Computed values

CoPt6Sn (space group P4/mmm, #123)
functional: PBEsol+DMFT
highest long-lived on-site d-electron moment in the paramagnetic (PM) phase: 1.794 μB
largest instantaneous d-electron local moment: 1.975 μB

Co2CuFeGe8La4 (space group Cm, #8), -3% isotropic strain within the (001) plane
functional: r2SCAN
distance from lanthanum to the furthest atom in its first coordination sphere: 3.771 Å
(001) out-of-plane strain: 2.398 %

F5GaSr (space group Immm, #71)
functional: PBEsol
average volume per atom: 16.0 Å³/atom

O17Ti9 (space group P-1, #2), -2% isotropic strain within the (010) plane
functional: r2SCAN
N(E) within ~0.4 eV of EF: 0.478 states/eV per atom
strain-induced change in total energy: 9.949 meV per atom
mean in-plane stress (negative in compression): -7.954 GPa

Mn2Ga2Se5 (space group P-3m1)
functional: PBEsol+DMFT
remark: not the ground state
highest long-lived on-site d-electron moment in the paramagnetic (PM) phase: 4.488 μB
largest instantaneous d-electron local moment: 4.531 μB

F5GaNi (space group Immm, #71)
functional: MACE-MPA-0 (machine-learned potential)
lowest optical phonon frequency at Γ (imaginary shown as negative): -37.64 cm⁻¹

Ni5Pd3 (space group P4/mmm, #123)
functional: PBEsol
average volume per atom: 12.1 Å³/atom

Hf4MnPd3 (space group P4/mmm)
functional: PET-OMat-S (machine-learned potential)
Voigt–Reuss–Hill shear modulus: 33.13 GPa
Young's modulus (Voigt–Reuss–Hill average): 92.43 GPa
C11: 178.5 GPa
C12: 115.6 GPa
C13: 139.2 GPa
C33: 179.2 GPa

Fe3GaN (space group Cmcm, #63), (001)-plane biaxial strain: +1.5%, cell clamped out of plane
functional: PBEsol
magnetization M: 0.90 Bohr magnetons per atom

tungsten disulfide (WS2) (space group Pa-3, #205)
functional: LDA (VWN)
N(E) within ~0.4 eV of EF: 1.009 states/eV per atom

ilmenite AgSbO3 (space group R-3)
functional: PET-OMat-S (machine-learned potential)
average volume per atom: 14.4 Å³/atom
lab value: AgSbO3 (Fd-3m): volume 13.44 Å³/atom (298 K, diffraction)

C4OSn5 (space group R-3m, #166)
functional: HSE06
calculated energy band gap: 0.00 eV

Hf2PtS6 (space group R-3, #148), P = 2 GPa
functional: r²SCAN+D3(BJ)
median energy of optical transitions: 3.772 eV

BaCuH6Ti (space group F-43m, #216), uniaxial strain ∥ [111]: -1%
functional: PBEsol
a-axis lattice constant: 7.554 Å
volumetric mass density: 3.926 g/cc
⟨dNN⟩: 1.933 Å
shortest center-to-vertex distance in the H coordination polyhedron: 1.813 Å
distance from hydrogen to the furthest atom in its first coordination sphere: 1.959 Å
mean transverse normal strain: 0.538 %

ordered ZrSnS3.5Se0.5 (space group P3m1, #156)
functional: r²SCAN+D3(BJ)
calculated direct band gap: 1.532 eV

ordered Mg0.25Zn0.75S0.25Te0.75 (space group Amm2, #38), uniaxial strain ∥ [100]: +1%
functional: PBEsol
me*: 0.10 m₀

C22H24Se4 (space group P-1)
functional: GW (G0W0 from PBE)
calculated energy band gap: 3.01 eV

Sr3Ag2Zn2Sb4 (space group P-3m1)
functional: MACE-MPA-0 (machine-learned potential)
lowest optical phonon frequency at Γ (imaginary shown as negative): 27.27 cm⁻¹

C4HfSiV2 (space group P3m1, #156)
functional: r2SCAN
average volume per atom: 12.1 Å³/atom

Ti2V4MoWSi4 (space group Cm)
functional: HISS+SOC
N(E) within ~0.4 eV of EF: 0.397 states/eV per atom

CoInPt6 (space group P4/mmm, #123), -1% isotropic strain within the (001) plane
functional: PBEsol
remark: not the ground state
magnetization M: 0.40 Bohr magnetons per atom

Ti5Co4Al (space group P4/mmm)
functional: PBEsol
a-axis lattice constant: 2.879 Å
lattice parameter c: 16.15 Å
volumetric mass density: 6.227 g/cc
⟨dNN⟩: 2.563 Å

CuCNS (space group P63mc), -0.8% uniaxial strain along [1-100]
functional: PBEsol
lowest optical phonon frequency at Γ (imaginary shown as negative): 17.68 cm⁻¹
average ε∞: 4.998
polarization-averaged long-wavelength refractive index: 2.236

O5RuW (space group C2/c, #15)
functional: HSE06
magnetization M: 0.00 Bohr magnetons per atom